PBE+D3(BJ) run on Ba4Zn2AsPBi2 in No. 8 (remark: doubtful) finished: directionally averaged hole effective mass (harmonic mean) = 0.232 m_e
PBE run on SnGeS4 in No. 82, +2.4% uniaxial strain along [100], other dimensions held (remark: doubtful) finished: directionally averaged hole effective mass (harmonic mean) = 1.456 m_e
PBE+D3(BJ) run on ZrPtS4 in P2/m finished: theoretical bandgap energy = 0.59 eV
SevenNet-l3i5 (machine-learned potential) run on ZrTaNb2N4 in No. 25 finished: volume = 11.2 Å³/atom
GFN1-xTB (tight binding) run on ZrTi4N5 in No. 166, +1.6% biaxial strain in the (0001) plane finished: volume = 9.5 Å³/atom
PBEsol run on Mg2Zn3CdO6 in No. 8, +1.5% uniaxial strain along [010] finished: total energy per atom referenced to zero strain = 0.928 meV/atom, σ_uniaxial (tensile > 0) = 1.579 GPa
r2SCAN run on fcc palladium finished: volume = 15.0 Å³/atom [measured: volume 14.75 Å³/atom (diffraction)]
PET-OMat-S (machine-learned potential) run on Sr2ZrTiO6 in No. 123, P4/mmm order with 33% unlike pairs finished: volume = 13.5 Å³/atom
PBE+U run on Cu2MnFeO4 in No. 15 finished: net magnetic moment μ = 0.88 μ_B/atom
r2SCAN run on LaLuAl2O6 in P4/mmm, at 7.5 GPa finished: volume = 10.0 Å³/atom
r2SCAN+rVV10 run on BSb (boron antimonide) in No. 156 (remark: without LO-TO splitting) finished: highest-frequency Γ mode without LO–TO splitting = 591 1/cm
TPSS run on Pb2HfTiO6 in P4mm, +1.6% biaxial strain in the (110) plane finished: theoretical bandgap energy = 2.47 eV